Calculated properties

crystal	symmetry	theory	atomic volume [Å^3/atom]	expt.
YNiSb	F-43m	PBE	21.5	volume 20.96 Å³/atom (diffraction)
zinc-blende GaSb	F-43m	PET-MAD-S 1.6 (machine-learned potential)	28.9	-
silicon (Si)	-	LDA	19.7	volume 20.02 Å³/atom (diffraction)
ditantalum nitride (Ta2N)	I41/amd, #141	PBEsol	13.0	-